When unstrained IrSn4 (I41/acd) is measured, the volume is 22.66 Å³/atom (diffraction). Within MACE-MPA-0 (machine-learned potential), PtSn4-type IrSn4 (ε_biax = -1.5% in the (001) plane) is found to have an atomic volume of 23 Å^3/atom.

Within PBEsol, rhombohedral TlInV2O6 (space group R-3) (R-3 chemical order, 100% hetero-pairs) is found to have an atomic volume of 24 Å^3/atom.

rhombohedral zinc metastannate (space group R32) (ε_biax = -3.6% in the (0001) plane) was studied in rigid-ion Morse (force field), where its atomic volume equals 11 Å^3/atom.

Within LDA, trigonal MgZnTe2 (space group P3m1) is found to have an atomic volume of 30 Å^3/atom.

Within Tersoff (force field), trigonal Ge5Si7 (space group P3m1) (ε_biax = -1.5% in the (10-10) plane) is found to have an atomic volume of 21 Å^3/atom.

Measurements on SrCl2 (Fm-3m) find a volume of 28.30 Å³/atom (diffraction). Within r2SCAN+D3(BJ)-ATM, orthorhombic strontium chloride (space group Pnnm) is found to have an atomic volume of 32 Å^3/atom.

In experiments on MgAl2C2 (P-3m1), the volume is 11.49 Å³/atom (298 K, diffraction). T2-MgAl2C2 (space group P-3m1) was studied in PBEsol, where its atomic volume equals 11 Å^3/atom.

Within LDA, rhombohedral In2GaAlSb4 (space group R3m) is found to have an atomic volume of 31 Å^3/atom.

Within PBE, rhombohedral TiBiSc2O6 (space group R32) is found to have an atomic volume of 13 Å^3/atom.

orthorhombic CoNi7Al8 (space group Pmmm) (ε_biax = +0.5% in the (001) plane) was studied in PBE, where its atomic volume equals 12 Å^3/atom.

cubic Li2InSn (space group Fm-3m) (at 2 gigapascals) was studied in PET-OMAD-S (machine-learned potential), where its atomic volume equals 18 Å^3/atom.

Within MEAM (force field), Fe3CoNi2 (space group P4/mmm) (+1% biaxial strain in the (001) plane) is found to have an atomic volume of 12 Å^3/atom.